DFT results

Compound  Symmetry  Theory  Remark  Total magnetic moment per atom [μ_B/atom]  lab value
tusionite (MnSnB2O6)  -  r2SCAN+U  -  0.0  saturation moment per atom 0.502 μB (powder, in a saturating field, 1.8 K, saturation magnetization in fields up to 14 T)
In5Y3O12  Ia-3d, no. 230  DFT (r2SCAN)  -  0.0  -
PbNaF3  R3c, no. 161  DFT (r2SCAN)  -  0.0  -
BaZnSn  P63/mmc  DFT (r2SCAN)  -  0.0  -
TlNi2SbO6  R3  r2SCAN+U  -  0.0  -
V2ZnO4  I41/a, no. 88  r2SCAN+U  -  0.0  -
Zn2CdMgTe4  I-42m, no. 121  r2SCAN+rVV10  -  0.0  -
Ni6MnAs  P4/mmm, no. 123  DFT (r2SCAN)  -  0.9  -
Mn23Dy6  Fm-3m, no. 225  DFT (r2SCAN)  4f moments left out  1.2  saturation moment per atom 1.78 μB
CuMgAs  F-43m, no. 216  DFT (r2SCAN)  -  0.0  -
CuNdSb2  P4/nmm, no. 129  DFT (r2SCAN)  4f moments left out  0.0  -
In2Ba4N  I41/amd, no. 141  DFT (r2SCAN)  the magnetic order is undecided  0.1  -
Ba3O  Cmme, no. 67  DFT (r2SCAN)  the magnetic order is undecided  0.1  -
RuIr3  I4/mmm  DFT (r2SCAN)  -  0.0  -
Al2ZnGeN4  I-42m, no. 121  r2SCAN+D4  -  0.0  -
Hf2MgO5  Cmcm, no. 63  DFT (r2SCAN)  -  0.0  -
pyrite-type ZnSe2  Pa-3  DFT (r2SCAN)  -  0.0  -
Ag2SiTe2S  Cmc21, no. 36  r2SCAN+rVV10  -  0.0  -
CdPd5P  P4/mmm, no. 123  DFT (r2SCAN)  -  0.0  -
W3ZnK4O12  P212121, no. 19  hybrid DFT (HSE06)  -  0.0  -
Zn9Pd4  I-42m, no. 121  DFT (r2SCAN)  -  0.0  -
Mg3SeS2  Cc, no. 9  DFT (r2SCAN)  -  0.0  -
Ge4Se3S  P-1  r2SCAN+D4  -  0.0  -
LaWN3  R3c  r2SCAN+D4  -  0.0  -